- L10 FeNi: DFT-r2SCAN net moment 1.7 μB per atom [measured: Fe0.5Ni0.5 (alloy, Fm-3m): saturation moment per atom 1.65 μB (magnetisation)]
- AgPt [P6̄m2, no. 187], +2.25% uniaxial deformation along [0001]: AM05 computed band gap 0.0 eV
- NiPt [I41/amd]: DFT (LDA) net moment 0.5 μB per atom [measured: NiPt (disordered, Fm-3m): saturation moment per atom 0.25 μB (disordered, vibrating sample magnetometer)]
- CsCl-type HgLa [Pm3̄m, no. 221]: PBE+D3 energy of formation -0.5 eV per atom
- GaAlP2 [P3m1], P3m1 order with 12% unlike pairs: PET-OMat-S (machine-learned potential) volume 21 Å³ per atom
- In₅AlP₆ [Cm, no. 8], at the lattice parameters of AlGa₅P₆: PBE+D3(BJ) computed band gap 1.4 eV
- Pb4SSeTe2 [Pm]: rVV10 energy of formation -0.5 eV per atom
- WTe₂ [Pmn2₁, no. 31]: r2SCAN+D3(BJ) lattice constant a 3.502 Å, lattice constant b 6.272 Å, lattice constant c 14.24 Å, density 9.323 g/cm³, mean distance to the nearest neighbour 2.743 Å, shortest distance from W to its first shell of neighbours 2.705 Å [measured: a = 3.496, b = 6.282, c = 14.073 Å (orthorhombic Td, earlier experimental lattice parameter, on the paper's own axes), density 9.51 g/cm³ (orthorhombic)]
- ZnTeO₄ [P2/c, no. 13]: HSE06@PBE computed band gap 2.3 eV
- Hg₂FI [I4mm, no. 107]: rev-vdW-DF2 hole mass (harmonic mean over directions) 0.638 m_e
- ordered Si₀.₅Ge₀.₅ [Pmma, no. 51], ε_biax = -2.4% in the (100) plane: GFN1-xTB (tight binding) lowest optical phonon at the zone centre (negative if imaginary) 76.66 cm⁻¹
- GaN, 2D form: r2SCAN+D4 lowest optical phonon at the zone centre (negative if imaginary) 308.8 cm⁻¹
- TiZr₂HfO₈ [Pm, no. 6], +2.4% uniaxial deformation along [100]: DFT-PBE mean electron mass 1.23 electron masses
- GeHfCSn [P3m1]: DFT-PBEsol density 8.255 g/cm³, mean distance to the nearest neighbour 2.246 Å, lattice constant a 3.391 Å, lattice constant c 7.714 Å, mean distance from the Hf site to its first shell of neighbours 2.091 Å
- NiAs-type SnCu [P63/mmc], -0.5% uniaxial strain along [0001]: DFT (LDA) lowest optical phonon at the zone centre (negative if imaginary) 125.7 cm⁻¹
- ordered Ge₀.₇₅Si₀.₂₅ [C2/m, no. 12]: DFT-r2SCAN (remark: without LO-TO splitting) top optical phonon 469 cm⁻¹
- PtRu [P6̄m2, no. 187], ε_biax = -1.5% in the (112̄0) plane: r2SCAN+SOC density of states within about 0.2 eV of the Fermi level 1.226 states/eV per atom, mean Fermi velocity 3.673 10⁵ m/s
- Ti₂YSi₂ [P3̄m1, no. 164]: PET-OMat-S (machine-learned potential) bulk modulus 79 GPa
- Ga3AlAs4 [Amm2], -4.5% uniaxial strain along [001]: HSE06@PBE computed smallest direct gap 0.986 eV [measured: Ga0.75Al0.25As (alloy, F-43m): band gap 1.81 eV (film, 300 K, direct, reflectivity)]
- wurtzite-derived ZnSiN₂, +1% uniaxial deformation along [100]: optB88-vdW volume 11 Å³ per atom
- ordered Sn₀.₅Ge₀.₅Se, 2D form, εyy = +3.2%, other strain components zero, y in-plane and ⊥ shortest lattice vector: DFT-PBEsol energy relative to the unstrained cell 3.644 meV/atom, uniaxial stress, positive in tension 0.851 N/m
- Zr₂HfBa₃O₉ [Cmmm, no. 65]: DFT-r2SCAN mean electron mass 0.52 electron masses
- GaIn₂YAs₄ [Pmm2, no. 25]: MACE-MPA-0 (machine-learned potential) lowest optical phonon at the zone centre (negative if imaginary) -67.05 cm⁻¹
- Sc₃LaO₆ [P3m1, no. 156]: DFT-HSE06 computed band gap 4.9 eV